Calculated properties

- MnGeO4 (Cmmm): DFT (LDA) (remark: not the ground state) magnetic moment per atom 0.5 Bohr magnetons per atom
- LaSbIn2O6 (P-3m1): DFT (PBEsol) reciprocal of the direction-averaged inverse hole effective mass 1.614 m0
- tantalum diselenide, free-standing 2D crystal: DFT (LDA) DOS within ~0.2 eV of EF 0.792 states/eV per atom
- anatase-type tin dioxide (I4_1/amd), +2.4% biaxial strain in the (001) plane, other dimensions held: DFT (r2SCAN) theoretical band gap Eg 1.9 eV; vs experimental value: unstrained SnO2 (phase not stated): band gap = 3.5 eV (before swift heavy ion irradiation)
- InBi2SbTe6, free-standing 2D crystal, +0.5% biaxial strain in its plane: rSCAN (remark: doubtful) electron affinity χ 4.6 eV
- lithium copper sulfide (Li2CuS2) (P-4m2), P-4m2 order with 33% unlike pairs: PET-OMAD-S (machine-learned potential) atomic volume 16 Å³/atom
- kesterite CZTS, +1.6% biaxial strain in the (001) plane, other dimensions held: DFT (PBE) (remark: doubtful: the gap is so narrow that the bands may be crossed or inverted) theoretical band gap Eg 0.1 eV
- titanium chromium silicide (Ti3Cr7Si6) (P-62m): DFT (PBE) atomic volume 13 Å³/atom
- strontium titanate (Amm2): DFT (PBEsol) (remark: without LO-TO splitting) highest Γ-point phonon frequency 544 cm-1; vs experimental value: SrTiO3 (cubic perovskite, Pm-3m): highest zone-centre phonon = 546.1 cm⁻¹ (single crystal, 300 K, FTIR reflectivity)
- ordered Zr0.5Ti0.5PtSi2 (Pm): PET-MAD-S 1.6 (machine-learned potential) (remark: without LO-TO splitting) highest Γ-point phonon frequency 384 cm-1
- Ga4As3Bi (Pmm2), +1.5% biaxial strain in the (001) plane, other dimensions held: DFT (PBEsol) DOS within ~0.2 eV of EF 0.022 states/eV per atom, strain energy Es 4.180 meV per atom, ⟨σ∥⟩ (tension positive) 1.900 GPa
- MoN (P63/mmc), +1% biaxial strain in the (0001) plane: DFT (LDA) DOS within ~0.2 eV of EF 0.381 states/eV per atom, strain energy Es 4.479 meV per atom, ⟨σ∥⟩ (tension positive) 7.386 GPa
- molybdenum cobalt boride (Mo3Co3B) (Fd-3m): DFT (PBE) atomic volume 12 Å³/atom
- intermetallic CoIr (P4/mmm): DFT (PBE) calculated density 16.52 g/cm3, average nearest-neighbor distance ⟨dNN⟩ 2.595 Å
- ZrCd3 (Pm-3m): DFT (PBE) single-crystal elastic constant C44 51.03 GPa, νH 0.319, longitudinal sound velocity vl (polycrystalline) 3.807 km/s, S-wave velocity of the polycrystalline material 1.961 km/s, elastic Debye temperature θD 234.7 K
- In5N2P3 (Cm): DFT (r2SCAN) atomic volume 21 Å³/atom
- strontium titanium tin oxide (Sr2TiSnO6) (I4/m), -1.2% biaxial strain in the (001) plane: rigid-ion Morse (force field) (remark: doubtful) strain energy Es 3.069 meV per atom, ⟨σ∥⟩ (tension positive) -3.195 GPa
- LiNa3O2 (R-3m): DFT (LDA) theoretical band gap Eg 1.1 eV
- Al3P2As (P3m1), +2.25% shear strain between [11-20] and [1-100]: GFN1-xTB (tight binding) strain energy Es 1.303 meV per atom, shearing stress (τ) 0.866 GPa
- HfTaNb4N6 (P3m1): DFT (PBE) atomic volume 11 Å³/atom
- thorium indium carbide (ThIn4C4) (I4/m): PET-OMat-S (machine-learned potential) lowest Γ-point phonon frequency excluding acoustic modes (imaginary reported as negative) -68.95 cm-1
- Sc3InAlN5 (R3m), +2.4% biaxial strain in the (0001) plane: DFT (LDA) theoretical direct band gap 1.725 eV
- ordered Sn0.25Ge0.25Si0.5O2 (Pm), -2.25% biaxial strain in the (100) plane: HSE06@PBE theoretical band gap Eg 4.7 eV
- Sr2AsH (P4/mmm), -3% biaxial strain in the (001) plane: PET-OMAD-S (machine-learned potential) strain energy Es 15.65 meV per atom, ⟨σ∥⟩ (tension positive) -3.428 GPa
- indium gallium aluminum phosphide (InGaAlP3) (P3m1), P3m1 order with 33% unlike pairs: DFT (PBE) lattice parameter a 3.997 Å, cell length c 19.63 Å, calculated density 3.723 g/cm3, average nearest-neighbor distance ⟨dNN⟩ 2.408 Å
- iridium ruthenium platinum silicide (Ir3Ru2PtSi3) (Amm2): PET-OMat-S (machine-learned potential) (remark: without LO-TO splitting) highest Γ-point phonon frequency 426 cm-1
- AuSbSSe (R3m), at 1 GPa: DFT (PBEsol) volumetric change -2.692 %
- NiAs-type CrTe (P63/mmc), +0.75% shear strain between [11-20] and [0001]: PET-OMat-S (machine-learned potential) strain energy Es 0.100 meV per atom, shearing stress (τ) 0.183 GPa
- α-tin (Fd-3m), -0.75% biaxial strain in the (001) plane: DFT (LDA) (remark: without LO-TO splitting) highest Γ-point phonon frequency 195 cm-1; vs experimental value: Sn (alpha (diamond cubic), Fd-3m): highest zone-centre phonon = 196.7 cm⁻¹ (film, 300 K, Raman mapping)
- ordered Cd0.5Hg0.5Se (P3m1): DFT (PBE) atomic volume 30 Å³/atom
- ordered In0.5Ga0.5S0.125Se0.875 (Pm): PET-MAD-S 1.6+D3(BJ) (machine-learned potential) atomic volume 26 Å³/atom
- Hg2Cd4SSe5 (P3m1), -1% uniaxial strain along [0001]: DFT (r2SCAN) lattice parameter a 4.340 Å, cell length c 20.96 Å, calculated density 6.205 g/cm3, average nearest-neighbor distance ⟨dNN⟩ 2.632 Å, shortest Hg–X distance (X in the first shell) 2.610 Å, longest Hg–X distance (X = first-shell neighbor) 2.683 Å